Within r2SCAN+rVV10, C9H4ClErN2O8 (P-1) is found to have a density of states effective mass of holes of 14 m₀, a 300 K effective density of valence-band states NV of 1.4e+21 cm^-3 and an energy spacing of the two uppermost valence bands of 0.00 eV.

Within r2SCAN+rVV10, La4N2S3 (No. 12) is found to have an average net Bader charge per La atom of 1.88 e, an average net Bader charge per N atom of -1.70 e and an average net Bader charge per S atom of -1.37 e.

Within DFT (r2SCAN), Sr2Zn4Sn3Bi (No. 115) is found to have a worst-axis resistivity scaling figure of merit ρ0 × λ of 187 ×10⁻¹⁶ Ω m².

RbPbPS4 (No. 62) was studied in r2SCAN+rVV10, where its 3p-projected electron count per S site in the occupied bands equals 4.7 and its occupied S 3p band center relative to the valence band maximum equals -1.98 eV.

Mg14MnZn (No. 187) was studied in DFT (r2SCAN), where its nearest-neighbour spacing d(Mg–Mg) equals 3.05 Å, its shortest Mg–Zn bond length equals 3.06 Å and its shortest Mg–Mn bond length equals 3.07 Å.

HfNb2Au6 (No. 166) was studied in DFT (r2SCAN), where its intraband plasma frequency equals 3.05 eV, its root-mean-square Fermi velocity equals 4.36 ×10⁵ m/s, its figure of merit ρ0λ equals 24.4 ×10⁻¹⁶ Ω m², its smallest principal plasma frequency equals 2.78 eV, its max. plasma freq. equals 3.53 eV and its ρλ product along the best axis equals 18.1 ×10⁻¹⁶ Ω m².

NaSbBr4 (C2/c) was studied in r2SCAN+rVV10, where its size of the Sb NMR quadrupolar coupling CQ equals 156 MHz and its maximum antimony nuclear quadrupole resonance (NQR) frequency equals 41.8 MHz.

Within DFT (r2SCAN), CrSi2 (No. 70) is found to have a bandgap pressure coefficient αP of 7.4 meV/GPa, a computed volume deformation potential of the band gap aV of -1.59 eV, a computed dE_g^dir/d ln V of -1.90 eV and a bulk modulus (K) of 215 GPa. Experimentally, CrSi2 (P6222) has a bulk modulus of 172 GPa (single crystal).

orthorhombic perovskite LaMnO3 was studied in r2SCAN+U, where its average net Bader charge per La atom equals 2.15 e, its average net Bader charge per Mn atom equals 1.79 e and its average net Bader charge per O atom equals -1.31 e.

Cs2UW3O12 (No. 10) was studied in r2SCAN+U, where its formation energy per atom equals -2.53 eV/atom.

K2HgPdF6 (No. 14) was studied in DFT (r2SCAN), where its shortest Pd–F bond length equals 1.97 Å, its shortest Hg–F bond length equals 2.06 Å and its shortest K–F bond length equals 2.62 Å.

Hf2Zr3TaN6 (No. 12) was studied in DFT (r2SCAN), where its 2p-projected electron count per N site in the occupied bands equals 4.1 and its barycentre of the filled part of the N 2p band referenced to the Fermi energy equals -5.81 eV.

Within DFT (r2SCAN), MgWRu2 (No. 225) is found to have an interband imaginary permittivity ε″ at 0.5 eV of 16, an interband imaginary permittivity ε″ at 0.75 eV of 26, an interband imaginary permittivity ε″ at 1 eV of 28, an interband imaginary permittivity ε″ at 1.25 eV of 25, an interband imaginary permittivity ε″ at 1.5 eV of 29 and an interband imaginary permittivity ε″ at 2 eV of 34.

Within DFT (r2SCAN), MoNi4Cu2 (No. 65) is found to have a reflectance at 450 nm of 65 %, a reflectance at 550 nm of 67 %, a reflectance at 633 nm of 66 % and a reflectance at 650 nm of 66 %.

AgP10 (No. 2) was studied in r2SCAN+rVV10, where its electron effective mass m* equals 0.91 m₀.

Within DFT (r2SCAN), Ca2La2PdPt2 (No. 12) is found to have a Fermi-level DOS projected onto Ca 3d orbitals (per eV per Ca atom) of 0.28, a Fermi-level DOS projected onto La 5d orbitals (per eV per La atom) of 0.78, a Fermi-level DOS projected onto La 4f orbitals (per eV per La atom) of 0.059, a Fermi-level DOS projected onto Pd 4d orbitals (per eV per Pd atom) of 0.080 and a Fermi-level DOS projected onto Pt 5d orbitals (per eV per Pt atom) of 0.093.

Ca2Ag3AlSn4 (No. 115) was studied in DFT (r2SCAN), where its C_abs/V of a small sphere in water (400–700 nm) equals 12 μm²/μm³ and its C_abs/V of a small sphere in water (700–1350 nm) equals 6.4 μm²/μm³.

Within DFT (r2SCAN), AgGa7Al3 (No. 156) is found to have an average net Bader charge per Ag atom of -0.67 e, an average net Bader charge per Ga atom of -0.34 e and an average net Bader charge per Al atom of 1.02 e.

Sm3WO6(BO3) (P63) was studied in DFT (r2SCAN), where its Pugh's ductility index (B/G) equals 2.19, its longitudinal sound velocity equals 5.46 km/s, its transverse elastic wave velocity vt equals 2.91 km/s, its Debye sound velocity vD equals 3.25 km/s, its ΘD equals 417 K and its amorphous limit of the lattice thermal conductivity equals 1.2 W/m·K.

CuGeSbO5 (No. 15) was studied in DFT (r2SCAN), where its elastic stiffness C46 equals 7.1 GPa.

Cs2LiTbCl6 (No. 225) was studied in r2SCAN+rVV10, where its 5p-projected electron count per Cs site in the occupied bands equals 6.0, its occupied Cs 5p band center relative to the valence band maximum equals -5.73 eV, its 5d-projected electron count per Tb site in the occupied bands equals 1.7, its 3p-projected electron count per Cl site in the occupied bands equals 5.6 and its occupied Cl 3p band center relative to the valence band maximum equals -1.08 eV.

Within DFT (r2SCAN), MnFeNiSi (No. 216) is found to have a μ0M of 1.31 T and a P(EF) of 100 %.

Within DFT (r2SCAN), GdYO3 (Pnma) is found to have a conduction-band density-of-states effective mass of 0.55 m₀, a Nc at 300 K of 1e+19 cm^-3, a gap to the next-higher conduction band in the same spin channel of 0.36 eV, a hole effective mass mh* of 2.2 m₀, a density of states effective mass of holes of 2.0 m₀ and a 300 K effective density of valence-band states NV of 7e+19 cm^-3.

Rb3PaV2Te6 (No. 12) was studied in r2SCAN+rVV10, where its magnetic moment per atom equals 0.50 Bohr magnetons per atom.